First-principles data

Fe2TiSb [Fm-3m] by r²SCAN → atomic volume 13.9 A^3/atom
Cu2Ni3O5 [C2/m] by r2SCAN+U → atomic volume 9.5 A^3/atom
Cu3GaO6 [R3] by r2SCAN+rVV10 → atomic volume 9.4 A^3/atom
Co3Ag3Sb4 [Pm] by r2SCAN+rVV10 → atomic volume 17.9 A^3/atom
ZnAl2Si2 [Pmm2] by r²SCAN → atomic volume 17.4 A^3/atom
W5AuBi [P3m1] by r²SCAN → atomic volume 18.9 A^3/atom
CsNaSrSi4 [P213] by r²SCAN → atomic volume 29.6 A^3/atom
CaZnHf2N4 [R3m] by r²SCAN → atomic volume 12.6 A^3/atom
2H-silicon carbide by r²SCAN → atomic volume 10.3 A^3/atom [experiment: volume 10.34 Å³/atom (diffraction)]
Na2C2 (sodium carbide) [Immm] by LAK → atomic volume 17.2 A^3/atom [experiment: volume 18.05 Å³/atom (diffraction)]
RbFeO2 [Pna21] by r2SCAN+U → atomic volume 17.2 A^3/atom [experiment: RbFeO2 (Pbca): volume 16.86 Å³/atom (298 K, diffraction)]
GeIrF8 [Pca21] by r2SCAN+rVV10 → atomic volume 12.0 A^3/atom
Ba2CuZrN3 [Pmma] by r2SCAN+rVV10 → atomic volume 20.0 A^3/atom
Cd6BeCoCr16S32 [R3m] by r²SCAN → atomic volume 18.8 A^3/atom
CdSn2As2 [C2] by r2SCAN+rVV10 → atomic volume 29.3 A^3/atom
CsK2LiGe4 [Pnma] by r²SCAN → atomic volume 31.3 A^3/atom
MnScN2 [P4/mmm] by r²SCAN → atomic volume 10.4 A^3/atom
NiGe3 [R-3m] by r²SCAN → atomic volume 17.6 A^3/atom
Ru2InSb5 [P21] by r2SCAN+rVV10 → atomic volume 24.3 A^3/atom
Al2SiO5 [C2/c] by SCAN → atomic volume 8.4 A^3/atom [experiment: Al2SiO5 (P-1): volume 9.17 Å³/atom (diffraction)]
TiNb4S8 [P63/mmc] by r²SCAN → atomic volume 18.3 A^3/atom
In2AsN [P21] by r2SCAN+rVV10 → atomic volume 21.4 A^3/atom
Cr6C [P21/m] by r²SCAN → atomic volume 12.3 A^3/atom
Ba2LuO3(O2) [P21/c] by HSE06 → atomic volume 17.2 A^3/atom
GaReI6 [P-1] by r2SCAN+rVV10 → atomic volume 38.5 A^3/atom
SrLa2MnO6 [Pc] by r2SCAN+U → atomic volume 14.1 A^3/atom
Ba4CaGe [P4/nmm] by r²SCAN → atomic volume 49.3 A^3/atom
Li2RuNbO6 [P2/c] by r²SCAN → atomic volume 10.7 A^3/atom
GeSiN2S [C2] by r2SCAN+rVV10 → atomic volume 14.6 A^3/atom
TiGe2F9 [P-1] by r²SCAN → atomic volume 17.0 A^3/atom
BiScO2 [P-1] by r2SCAN+rVV10 → atomic volume 16.5 A^3/atom
Sr2SiS4 [P21] by r2SCANh → atomic volume 25.5 A^3/atom